With HSE06, we obtain for SrSnSSe in P4/mmm (on the lattice of SrPbSSe) a calculated band-gap energy of 0.6 eV. Calculations on cubic perovskite KTaO₃ with LDA (VWN) yield a calculated band-gap energy of 2.1 eV. In experiments on KTaO3 (Pm-3m), the band gap is 3.6 eV (powder, diffuse reflectance absorption spectroscopy). Calculations on LiZrPtGa in F-43m (+4.5% biaxial strain in the (001) plane, other dimensions held) with HSE06 yield a calculated band-gap energy of 1.5 eV. Calculations on Sr₂Ag₂PAs in P6̄m2 (at 2 GPa) with HSE06 yield a calculated band-gap energy of 0.7 eV. Calculations on VMnIn2 in F-43m with HISS yield a calculated band-gap energy of 0.0 eV. With HSE06, we obtain for 4H-Ge in P63/mmc (-2.4% uniaxial strain along [11-20], other dimensions held) a calculated band-gap energy of 0.6 eV. Calculations on SnHfSi₂O₈ in P2/m (on the lattice of SnGeSi2O8) with PBE0 yield a calculated band-gap energy of 4.7 eV. With rev-vdW-DF2, we obtain for AuAg₂Zn in I4/mmm (on the lattice of AuCu2Zn) a calculated band-gap energy of 0.0 eV. With r²SCAN, we obtain for Cs₂BiOF₅ in I4mm a calculated band-gap energy of 2.4 eV. Calculations on BiSbGeO₅ in Cm (+2.4% uniaxial strain along [001]) with PBEsol yield a calculated band-gap energy of 2.1 eV. With r2SCAN+D3(BJ), we obtain for KAuSe₂ in P4/mbm (-3% biaxial strain in the (100) plane) a calculated band-gap energy of 1.0 eV. With HSE06, we obtain for Rb₂LiBi in Cmcm a calculated band-gap energy of 0.8 eV. With r2SCANh, we obtain for scheelite ScVO₄ (+0.75% biaxial strain in the (001) plane) a calculated band-gap energy of 3.7 eV. When unstrained ScVO4 (I41/amd) is measured, the optical gap is 3.49 eV (77 K, lowest band of the luminescence excitation spectrum). Calculations on RbCdPO₄ in I4̄ with GW (G0W0 from r2SCAN) yield a calculated band-gap energy of 6.0 eV. Calculations on CaMgSe₂ in P4/mmm with B1WC yield a calculated band-gap energy of 2.3 eV. Calculations on PbZn₃Te₂Se₂ in Cmm2 with r²SCAN yield a calculated band-gap energy of 1.0 eV.